{"compound": "LaVN3", "space_group": "P1", "method": "HSE", "calculated least direct gap [eV]": 2.01}
{"compound": "SrH2Cl4", "space_group": "Fdd2", "method": "HSE", "calculated least direct gap [eV]": 6.95, "calculated band gap with spin-orbit coupling [eV]": 6.93}
{"compound": "stannite Cu2BeSnS4", "method": "HSE", "calculated least direct gap [eV]": 1.16}
{"compound": "CsTbCdSe3", "space_group": "Cmcm", "method": "HSE", "remark": "4f levels left out", "calculated least direct gap [eV]": 3.06, "experimental value": "band gap 2.6 eV (single crystal, (001) face)"}
{"compound": "Ba2NH", "space_group": "R-3m", "method": "r2SCANh", "calculated least direct gap [eV]": 2.21, "calculated band gap with spin-orbit coupling [eV]": 1.94, "density [g/cm³]": 5.01, "energy above competing phases [meV/atom]": 10}
{"compound": "Dy2MnPtO6", "space_group": "P2_1/c", "method": "r2SCAN+U", "remark": "4f levels left out", "calculated least direct gap [eV]": 1.88}
{"compound": "Cu2SiS3", "space_group": "Cmc2_1", "method": "HSE", "calculated least direct gap [eV]": 2.64, "experimental value": "Cu2SiS3 (Cc): band gap 2.56 eV (powder)"}
{"compound": "wolframite-type MnMoO4", "method": "r2SCANh", "calculated least direct gap [eV]": 2.34, "calculated band gap with spin-orbit coupling [eV]": 2.24, "density [g/cm³]": 5.28, "energy above competing phases [meV/atom]": -89, "experimental value": "MnMoO4 (monoclinic, C2/m): density 4.05 g/cm³ (298 K)"}
{"compound": "MgZn2Te3", "space_group": "Cc", "method": "HSE", "calculated least direct gap [eV]": 2.48, "density [g/cm³]": 4.87, "energy above competing phases [meV/atom]": 11}
{"compound": "Cd2TeSe", "space_group": "R3m", "method": "HSE", "calculated least direct gap [eV]": 1.03}
{"compound": "SrMnBiF", "space_group": "P4/nmm", "method": "HSE", "calculated least direct gap [eV]": 1.37}
{"compound": "PbZrO4", "space_group": "I4_1/a", "method": "HSE", "calculated least direct gap [eV]": 3.03, "calculated band gap with spin-orbit coupling [eV]": 3.05}
{"compound": "TlBiTe2", "space_group": "R-3m", "method": "HSE", "calculated least direct gap [eV]": 0.76}
{"compound": "BiScO4", "space_group": "P2/c", "method": "r2SCANh", "calculated least direct gap [eV]": 2.55, "calculated band gap with spin-orbit coupling [eV]": 2.55, "density [g/cm³]": 7.05, "energy above competing phases [meV/atom]": 28}
{"compound": "ErSiO", "space_group": "R-3m", "method": "HSE", "remark": "4f levels left out", "calculated least direct gap [eV]": 1.63, "calculated band gap with spin-orbit coupling [eV]": 1.20}
{"compound": "LiCaAl3N4", "space_group": "I41/a", "method": "HSE", "calculated least direct gap [eV]": 4.56, "density [g/cm³]": 3.08, "energy above competing phases [meV/atom]": 12}
{"compound": "Hg2Nb2O7 pyrochlore", "method": "HSE", "calculated least direct gap [eV]": 2.65, "density [g/cm³]": 8.13, "energy above competing phases [meV/atom]": 4}
{"compound": "AgAuCl4", "space_group": "C2/c", "method": "HSE", "calculated least direct gap [eV]": 1.72}
{"compound": "TmBi2O4Cl", "space_group": "P4/mmm", "method": "HSE", "remark": "4f levels left out", "calculated least direct gap [eV]": 2.67}
{"compound": "ZnBeSe2", "space_group": "I-42d", "method": "HSEsol", "calculated least direct gap [eV]": 3.45, "calculated band gap with spin-orbit coupling [eV]": 3.30, "density [g/cm³]": 4.99, "energy above competing phases [meV/atom]": 11}
{"compound": "ZnInAsTe", "space_group": "R3m", "method": "HSE", "calculated least direct gap [eV]": 0.91, "density [g/cm³]": 5.52, "energy above competing phases [meV/atom]": 14}
{"compound": "SrPbGeO5", "space_group": "P-1", "method": "HSE", "calculated least direct gap [eV]": 3.10}
{"compound": "SrCuAs", "space_group": "P6_3/mmc", "method": "HSE", "calculated least direct gap [eV]": 0.94, "density [g/cm³]": 5.55, "energy above competing phases [meV/atom]": -138}
{"compound": "Y3In2Ga3O12 garnet", "method": "HSE", "calculated least direct gap [eV]": 4.57, "density [g/cm³]": 5.99, "energy above competing phases [meV/atom]": -9, "experimental value": "Y3In2Ga3O12 (Ia-3d): band gap 4.96 eV (powder, Cr3+-doped phosphor host)"}